compound & symmetry & case & theory & remark & result & expt. \\
\hline
rhombohedral In$_{4}$Al$_{3}$P$_{4}$As$_{3}$ & R3m & at 1 GPa & r2SCAN & - & unit-cell edge length a 4.084 Å; cell parameter along the c axis 70.13 Å; ρ$_{calc}$ 4.371 g/cm³; average nearest-neighbour interatomic distance 2.449 Å; shortest In–neighbor distance in the first coordination shell 2.522 Å; d$_{max}$ from In to its first coordination shell 2.632 Å & - \\
tetragonal AuGa$_{2}$PSe$_{2}$ & I$\bar{4}$m2 & - & HSE06 & - & calculated energy gap 0.62 eV & - \\
tetragonal Ti$_{2}$PtSiGe & I4/m & - & PBEsol & - & ΔE$_{f}$ -0.84 eV atom⁻¹ & - \\
orthorhombic Mo$_{4}$IrPt$_{2}$Ni & Amm2 & - & LDA & doubtful: it includes the strain energy of another functional's geometry & ΔE$_{f}$ -0.12 eV atom⁻¹ & - \\
monoclinic Ti$_{6}$C$_{3}$S$_{2}$ & C2/m & - & HSEsol & - & DOS within ~0.4 eV of E$_{F}$ 0.353 states/eV per atom & - \\
ThCr2Si2-type BaPd$_{2}$As$_{2}$ & I4/mmm & at 4.5 GPa & HSE06 & - & calculated energy gap 0.00 eV & BaPd2As2 (I4/mmm) at ambient pressure: band gap 0 eV (a metal, no gap) \\
rhombohedral MgHg$_{3}$Se$_{4}$ & R3m & - & PET-OMAD-S (machine-learned potential) & without LO-TO splitting & highest phonon wavenumber at q = 0 (without LO–TO splitting) 277 1/cm & - \\
orthorhombic Ag$_{3}$AlF$_{8}$ & C222 & -2% uniaxial strain along [100] & r2SCAN-L & - & calculated energy gap 0.00 eV & - \\
tetragonal WPt$_{4}$ & I4/m & - & PBEsol & - & cell volume per atom 15.0 Å³ per atom & - \\
ZrNbCu2Sn4 & Cmm2 & Cmm2 order & HSE06 & doubtful: it includes the strain energy of another functional's geometry & ΔE$_{f}$ -0.22 eV atom⁻¹ & - \\
GaB$_{3}$N$_{2}$P$_{2}$ & - & two-dimensional crystal & HSE06 & doubtful & ionisation energy 5.79 eV & - \\
CH6BF4N3 & R3m & at 3 GPa & LDA & - & harmonic mean of the directional hole effective masses 2.842 m₀ & - \\
orthorhombic YIn$_{2}$Ga$_{2}$N$_{5}$ & Immm & - & SevenNet-0 (machine-learned potential) & without LO-TO splitting & highest phonon wavenumber at q = 0 (without LO–TO splitting) 518 1/cm & - \\
hexagonal AlB$_{2}$ & P6/mmm & +3% uniaxial strain along [11-20] & PBEsol & - & DOS within ~0.2 eV of E$_{F}$ 0.124 states/eV per atom; energy relative to the unstrained structure 12.70 meV per atom; stress along the uniaxial loading direction (positive for tension) 15.76 GPa & - \\
hexagonal ReIr$_{3}$ & P6$_{3}$/mmc & - & PBEsol & - & C$_{44}$ 129.9 GPa; Poisson's ratio (Voigt–Reuss–Hill average) 0.302; speed of sound (longitudinal, polycrystalline) 5.341 km/s; S-wave velocity of the polycrystalline material 2.844 km/s; Debye temperature from elastic wave velocities 391.6 K & - \\
C10H10AuN2Se8 & P-1, no. 2 & - & rev-vdW-DF2 & doubtful: the cell isn't fully relaxed & cell volume per atom 15.0 Å³ per atom & - \\